formula; space group; experiment; functional; bulk modulus K [GPa]
KLiNi6Sb2O12; C2/m; -; r2SCAN+U; 77
Ca3BiBO3; P63/mmc; -; r²SCAN; 64
WSi2N4; P63/mmc; -; r2SCAN+rVV10; 141
Ir2Si; R-3m, #166; -; r²SCAN; 235
Pb2PtSe2; P1, #1; -; r²SCAN; 44
WMoO6; P3, #143; -; r2SCAN+U; 49
InBS3; R-3c, #167; -; r2SCAN+rVV10; 77
TlAlAs2S5; P1, #1; -; r²SCAN; 18
KTiON; I2_12_12_1, #24; -; r²SCAN; 62
LiTaTeO6; P-31c; -; r²SCAN; 70
LuCoGeO5; Pbam, #55; -; r²SCAN; 206
Sc10RuRhPd6CuHg; P4mm, #99; -; r²SCAN; 121
MgSO4; I4_1/amd, #141; MgSO4 (Cmcm): bulk modulus = 64.11 GPa (neutron powder diffraction to 6.4 GPa at room temperature); r²SCAN; 100
Hf3Ta2Si3N; P6_3/mcm, #193; -; r²SCAN; 204
Mn2FeNi4Cd4; P4/mmm, #123; -; r²SCAN; 63
K2AgP; Cmcm, #63; -; r2SCAN+rVV10; 27
CaCoPt4AuSn; P4/mmm, #123; -; r²SCAN; 152
NaHf5Ti2Si7Te7; Cc; -; r²SCAN; 36
NaNi7Bi; P4/nmm, #129; -; r2SCAN+rVV10; 61
CsRuIr2As3; C2, #5; -; r²SCAN; 40
Y2CoIn; P4/mmm, #123; -; r²SCAN; 67
La4Cu2O; I4/mmm, #139; -; r²SCAN; 63
Cs8LaIr7O24; R-3m; -; r²SCAN; 58
ZnAl3GeN5; C222_1, #20; -; r²SCAN; 203